DFT results

Experimentally, Li3VO4 (Pmn21) has an optical gap of 3.87 eV (single crystal, UV-visible transmission edge). Li3VO4 (Pmn2_1) was studied in QSGW with the vertex, where its band gap by QSGW with the vertex equals 7.52 eV and its least direct gap by QSGW with the vertex equals 7.58 eV.
Experimentally, S (Fddd) has a band gap of 2.65 eV (298 K). S (P4/n) was studied in QSGW with the vertex, where its band gap by QSGW with the vertex equals 4.31 eV and its least direct gap by QSGW with the vertex equals 4.37 eV.